DFT results

With optB88-vdW, we obtain for W3Pt6Co2Cu (space group Cmmm) a density of states within about 0.4 eV of the Fermi level of 0.955 states/eV per atom, a spin polarisation near the Fermi level of -44.72 % and a largest spin moment on one atom of 1.812 μB.

Calculations on Zn2OCl2 (space group P-3m1) with LDA yield a mean electron mass of 0.29 m_e.

With MACE-MPA-0 (machine-learned potential), we obtain for MgAg2SiTe4 (space group I-42m) an elastic constant C44 of 15.97 GPa, a Poisson's ratio (Hill average) of 0.356, a longitudinal speed of sound in a polycrystal of 3.260 km/s, a transverse speed of sound in a polycrystal of 1.542 km/s and an elastic Debye temperature of 162.2 K.

When Si (diamond cubic, Fd-3m) is measured, the highest zone-centre phonon is 520 cm⁻¹ (single crystal, micro-Raman). Calculations on open-framework elemental silicon (Si24) (space group Cmcm) with EDIP (force field) (remark: without LO-TO splitting) yield a top optical phonon of 587 cm-1.

With HSE06, we obtain for sodium ozonide (NaO3) (space group P2_1) (uniaxial strain ∥ [001]: +0.5%) (remark: doubtful: it relaxed to a cell whose proportions differ from the given one's by over 8%) a calculated band gap of 0.00 eV.

Calculations on BiMoN3 (space group Cmcm) (-3% biaxial strain in the (001) plane) with PBEsol+DMFT yield a largest lasting moment of a d shell in the paramagnet of 0.063 μB and a largest instantaneous moment of a d shell of 1.659 μB.

Calculations on Sc2Ag3 (space group I4/mmm) (under 10 GPa pressure) with mBEEF yield a density of states within about 0.2 eV of the Fermi level of 0.551 states/eV per atom.

Calculations on Ba3HfZr2O9 (space group P-3m1) with r²SCAN yield a static permittivity of 47.1.